crystal  space group  system  functional  remark  result  measured
La₄Si₃  I-43d  -  PBEsol  -  density of states within about 0.4 eV of the Fermi energy 0.648 states/eV per atom  -
Zr2PS2  R-3m  Se substituting for S, 1 in 14  LDA  -  density of states within about 0.4 eV of the Fermi energy 0.344 states/eV per atom  -
In₄HgAs₄Se  R3m  -  HSE06  -  calculated smallest direct gap 0.277 eV  -
Sn₂NbS₆  -  2D sheet  HSE06  -  WF 6.14 eV  -
PdSrP  P2₁3  cobalt-for-palladium substitution (CoPd), substitution level 1/8  r²SCAN  -  substitution energy 0.96 eV  -
Hg₃Cd₅S₈  P3m1  tellurium-for-sulfur substitution (TeS) (site 3 of 8), substitution level 1/24  r²SCAN  -  substitution energy 0.38 eV  -
Hg₂MgTe₃  Cc  bromine-for-tellurium substitution (BrTe) (site 1 of 3), substitution level 1/18  r²SCAN  -  calculated width of the largest electronic gap close to E_F 0.682 eV; calculated ε(lowest unoccupied) − ε(highest occupied) 0.000 eV  -
Li₂SiO₃  Cmc2₁  (110) face, 14.0 Å thick film  WC  doubtful: it includes the strain energy of another functional's geometry  γ_surf 0.97 J m-2  -
CuO  P4₂/mmc  tin-for-copper substitution (SnCu), substitution level 1/16  PBEsol  -  substitution energy -0.49 eV  -
IrBaP  P2₁3  sulfur-for-phosphorus substitution (SP), substitution level 1/8  r²SCAN  -  substitution energy 0.02 eV  -
Fe₂RuBa₃O₉  P-3m1  -  r²SCAN+rVV10  -  density of states within about 0.4 eV of the Fermi energy 0.195 states/eV per atom; spin polarisation of the electronic states near the Fermi level 36.79 %; maximum site-projected spin moment 3.655 μB  -
ZnLa₂BaO₅  I4/mcm  -  GW (G₀W₀@PBEsol)  -  calculated width of the largest electronic gap close to E_F 4.892 eV; calculated ε(lowest unoccupied) − ε(highest occupied) 4.892 eV  optical gap 4.7 eV (roughly, from a Tauc plot for an indirect gap, at an unstated temperature, by diffuse reflectance, on a powder)
Zn₃Cd₂S₅  Cm  -  r²SCAN  -  atomic volume 21.8 Å3/atom  -
ZnLi₂GeS₄  C2  -  PBEsol  -  calculated VBM–CBM gap 2.68 eV  ZnLi2GeS4 (α, orthorhombic): band gap 4.07 eV
AuSb  Fm-3m  -  BEEF-vdW  -  density of states within about 0.2 eV of the Fermi energy 0.518 states/eV per atom; mean Fermi speed 12.02 10⁵ m/s  -
Rh₄SiP  R-3m  antimony-for-phosphorus substitution (SbP), substitution level 1/4  r²SCAN  -  density of states within about 0.4 eV of the Fermi energy 0.519 states/eV per atom  -
La3Ni4Ga2  C2/m  (010) surface, 4.2 Å film  PBEsol  -  calculated VBM–CBM gap 0.00 eV  -
ZnHgSeTe  P3m1  neutral mercury on the zinc site (HgZn) (next to 4 Te), 32 atoms per supercell, pure elements as reference  r²SCAN+SOC  -  E_f 0.77 eV  -
SnCuZr  P-6m2  -  PBEsol  without LO-TO splitting  highest-frequency Γ mode without LO–TO splitting 224 cm-1  -
NbAlO₄  P2/c  (001) face, 7.3 Å thick film  r²SCAN  -  ionization energy 6.88 eV  -
YNiSiN  P4/nmm  -  PBEsol  without LO-TO splitting  highest-frequency Γ mode without LO–TO splitting 820 cm-1  -
Cd5Se3Te2  I-4m2  (100) surface, 6.6 Å film  PBEsol  -  ionization energy 5.35 eV  -
AlPS4  C2/m  sheet, 3 layers  HSE06+D3  -  electron affinity 3.59 eV  -
RuNiGaAl  Pmmm  Si substituting for Al, 1 in 8  PBEsol  -  density of states within about 0.4 eV of the Fermi energy 0.360 states/eV per atom  -
Cd₂PbSeTe₂  Cm  (010) face, 11.3 Å thick film  r²SCAN  -  γ_surf 0.23 J m-2  -
Hf₃S₄Te₂  P3m1  niobium-for-hafnium substitution (NbHf) (site 2 of 3), substitution level 1/12  HSE06+D3(BJ)  -  substitution energy 2.86 eV  -
Y₂SSeH₂  P-3m1  (11-20) face, 9.4 Å thick film  r²SCAN  -  calculated smallest direct gap 2.392 eV  -
ScZr3Cu4  P4/mmm  (110) surface, 4.5 Å film  HSE06  -  calculated VBM–CBM gap 0.00 eV  -
CaIn2SnTe4  P2/m  -  r²SCAN+SOC  -  density of states within about 0.4 eV of the Fermi energy 0.420 states/eV per atom  -
GaZnMg  P-6m2  indium-for-zinc substitution (InZn), substitution level 1/12  r²SCAN  -  density of states within about 0.4 eV of the Fermi energy 0.263 states/eV per atom  -
Pt4AgCu5  P4/mmm  -  EAM (force field)  without LO-TO splitting  highest-frequency Γ mode without LO–TO splitting 236 cm-1  -
Cu₂B₂S₃Se  C2  platinum-for-copper substitution (PtCu), substitution level 1/8  optPBE-vdW  doubtful: it includes the strain energy of another functional's geometry  substitution energy 1.52 eV  -